Simulation summary

GaZn [Fmm2] / PBE / volumetric mass density: 6.190 g/cc / mean nearest-neighbour distance: 2.481 Å / mean separation ⟨d⟩ between zinc and its 7 closest neighbors: 2.745 Å
Al2SeS, neutral point defect V_Se in a sheet, 36-atom cell, from the pure elements / PBE+D3 (remark: doubtful: it includes the strain energy of another functional's geometry) / formation energy E_f: 2.61 eV
tetragonal ZrAl3 (100), 6.0 Å film / r2SCAN+D3(BJ) / density of electronic states g(E) within roughly 0.2 eV on either side of the Fermi level: 0.602 states/eV per atom
Sn2Ge2SSe3 [Pm] / rev-vdW-DF2 / atomic volume: 24.9 Å³ per atom
Fe2AsI [P4mm], nanosheet, 4 layers / PBE+D3(BJ) / mean nearest-neighbour distance: 2.487 Å
moissanite-6H (SiC), point defect Ga_Si (site 1 of 3), 4.17% Ga / r2SCAN / calculated widest band gap in the vicinity of the Fermi level: 2.107 eV / calculated E_LUMO − E_HOMO: 0.000 eV; vs measured: undoped SiC (6H, P63mc): band gap = 3.03 eV
zinc-blende AlSb (110), 11.0 Å film / rSCAN / E_vac − E_CBM: 4.34 eV; vs measured: electron affinity = 3.6 eV ((110) face, photoelectric threshold minus the band gap)
PdNiGe2 [Pmn2_1] / PBE / density of electronic states g(E) within roughly 0.2 eV on either side of the Fermi level: 0.306 states/eV per atom
NbWS4, neutral point defect V_Nb in a sheet, 36-atom cell / PBE / E_vac − E_F: 5.91 eV
LaRh2As2 [P4/nmm] / PET-OMat-S (machine-learned potential) / atomic volume: 18.9 Å³ per atom
Ga2AlAs3 (11-20) [P3m1], 8.0 Å film / HSE06 / calculated minimum vertical band gap: 2.116 eV
chalcostibite CuSbS2 (100) [Pnma], 15.0 Å film / r2SCAN+rVV10 / E_vac − E_CBM: 4.84 eV; vs measured: CuSbS2 (Pnma): electron affinity = 3.43 eV (XPS)
Zr10AlGaSn6 [P-31m] / r2SCAN / enthalpy of formation: -0.70 eV/atom
ZrCuSiAs [P4/nmm] / PET-OMAD-S (machine-learned potential) / atomic volume: 15.7 Å³ per atom
VRh2Sn (100) [I4/mmm], 6.0 Å film / r2SCAN / net magnetization: 0.45 μB per atom
GeSiO4 (110) [C222_1], 10.2 Å film / PBE / mean nearest-neighbour distance: 1.678 Å / shortest interatomic distance d_min: 1.641 Å
InBi (001) [P4/nmm], 4.9 Å film / PBE (remark: doubtful) / density of electronic states g(E) within roughly 0.2 eV on either side of the Fermi level: 0.428 states/eV per atom
TiFeSb, (110) thin film, about 8 Å thick, with Sc for the outermost Ti / PBEsol / E_vac − E_F: 3.72 eV
TaNb2HfC3 (11-20) [R3m], 4.8 Å film / PBE / mean nearest-neighbour distance: 2.108 Å / height difference between the highest and lowest nuclei in the film: 3.367 Å / shortest interatomic distance d_min: 2.010 Å
SnSi7 [P-43m], neutral point defect V_Si (next to 3 Si and 1 Sn), 32-atom cell / LDA / calculated E_LUMO − E_HOMO: 0.000 eV
L12 PdPt3 (111), 9.1 Å film / LDA / E_vac − E_F: 5.97 eV
TiSi [Cmmm], neutral point defect V_Ti, 32-atom cell / PBE / density of electronic states g(E) within roughly 0.4 eV on either side of the Fermi level: 0.671 states/eV per atom
TiSnS3Se [P3m1], neutral point defect Ti_Sn (next to 6 S), 36-atom cell / HSE06 / calculated E_LUMO − E_HOMO: 0.093 eV / net spin magnetic moment per cell: 0.000 μ_B / highest spin magnetic moment among all atomic sites: 0.001 μ_B
In2Ga3Sb5 [Cm], neutral Sb vacancy (site 1 of 5), 30-atom cell, from the pure elements / PBEsol (remark: doubtful: it relaxed to a cell whose proportions differ from the given one's by over 8%) / formation energy E_f: 2.72 eV